Q: What does PBE give for ordered In0.5Ga0.5Te (P4/mmm)?
A: The density of states within about 0.2 eV of the Fermi level is 0.479 states/eV per atom and the mean Fermi velocity is 7.677 10⁵ m/s.

Task: estimate the PBEsol result for BiNaO2 (P4mm).
Answer: computed smallest direct gap 1.298 eV

Q: What does r²SCAN+D4 give for AlGa2BAs4 (Pmm2)?
A: The computed smallest direct gap is 1.249 eV.

Task: estimate the PBE+D3(BJ) result for Ga4Te3Se (P-3m1) (P-3m1 order with 17% unlike pairs).
Answer: shear modulus (Hill average) 17.04 GPa, Young's modulus (Hill average) 42.28 GPa, highest zone-centre vibration of the computed cell 286.3 cm⁻¹, energy relative to the P3m1 order 0.356 meV/atom and Poisson's ratio (Hill average) 0.241

Q: What does PBE+U give for MnSrSi2O6 (C2/c)?
A: The volume is 12.5 Å³/atom.

Task: estimate the PBEsol result for Pt3Fe (P4/mmm) (under 3 GPa).
Answer: magnetic moment 0.00 μB/atom
Experiment gives Pt3Fe (disordered fcc, Fm-3m) at ambient pressure a saturation moment per atom of 1 μB (disordered by cold working, low temperature).

Task: estimate the WC result for Bi3Ba5 (P6_3/mcm) (under uniaxial strain of +2% in the [1-100] direction) (remark: doubtful).
Answer: density of states within about 0.4 eV of the Fermi level 0.385 states/eV per atom

Task: estimate the PBE result for ordered W0.5Mo0.5O3 (P4mm).
Answer: lattice constant a 5.314 Å, density 5.382 g/cm³ and mean distance to the nearest neighbour 1.815 Å

Q: What does revTPSS give for Pb2SnTiO6 (P4/mmm)?
A: The hole mass (harmonic mean over directions) is 0.453 m_e.

Q: What does SevenNet-0 (machine-learned potential) give for titanium orthosilicate (P-42_1m)?
A: The bulk modulus is 244 GPa.

Task: estimate the PBEsol result for AlSb (F-43m) (+1.2% biaxial strain in the (111) plane).
Answer: lowest optical phonon at the zone centre (negative if imaginary) 304.5 cm⁻¹

Task: estimate the PBE result for α-NaH2N (Fddd).
Answer: electron effective mass 0.44 m_e

Task: estimate the LDA result for Al2InYO6 (P-3m1).
Answer: computed band gap 2.63 eV

Task: estimate the PBEsol result for GeSi2N4 (R3m).
Answer: lowest optical phonon at the zone centre (negative if imaginary) 218.2 cm⁻¹ and mean electronic relative permittivity 5.791

Task: estimate the rev-vdW-DF2 result for VMoO5 (P4/n) (+1.2% biaxial strain in the (001) plane).
Answer: volume 13.5 Å³/atom
In experiments on unstrained VMoO5 (P4/n), the volume is 13.30 Å³/atom (diffraction).

Task: estimate the PBEsol result for zirconium germanate (R-3m) (shear strain of +3.6% between the [1-100] and [0001] directions) (remark: doubtful).
Answer: hole mass (harmonic mean over directions) 2.426 m_e